DFT results

## TiGe in Pnma
DFT-PBEsol results
average volume per atom: 15.6 Å³ per atom

## Ti2MgBi2PbO9 in #158
HSEsol results
average volume per atom: 12.2 Å³ per atom

## KMn4GeAs2 in P4/mmm
DFT (r2SCAN) results
average volume per atom: 21.2 Å³ per atom

## Sn2SbSe in #166
DFT (r2SCAN) results
average volume per atom: 27.8 Å³ per atom

## silver zinc indium selenide AgZn2InSe4 in #82
DFT (r2SCAN) results
average volume per atom: 25.2 Å³ per atom

## ordered Sc0.5Al0.5N in #166
r²SCAN+rVV10 results
average volume per atom: 9.8 Å³ per atom

## Cs4Mg3Cl10 in Cmce
DFT (r2SCAN) results
average volume per atom: 30.2 Å³ per atom

## NiSi5P4 in I-4
DFT (r2SCAN) results
average volume per atom: 17.8 Å³ per atom

## 3R-MoS2 in R3m
r²SCAN+rVV10 results
average volume per atom: 18.0 Å³ per atom
measured: volume = 17.68 Å³/atom (diffraction)

## iridium platinum beryllium silicide Ir2Pt6BeSi3 in #216
DFT (r2SCAN) results
average volume per atom: 14.7 Å³ per atom

## ordered K1.5Na1.5Bi in #129
r²SCAN+rVV10 results
average volume per atom: 31.9 Å³ per atom

## lanthanum nickel phosphide LaNiP in #194
DFT (r2SCAN) results
average volume per atom: 19.1 Å³ per atom

## magnesium arsenide MgAs4 in #92
DFT (r2SCAN) results
average volume per atom: 23.5 Å³ per atom
measured: volume = 22.91 Å³/atom (diffraction)

## bismuth gallium oxide BiGaO3 in #6
DFT (r2SCAN) results
average volume per atom: 13.0 Å³ per atom

## MoO2F in #74
DFT (r2SCAN) results
average volume per atom: 14.3 Å³ per atom

## Ni2Cu3 intermetallic in #12
DFT (r2SCAN) results
average volume per atom: 11.0 Å³ per atom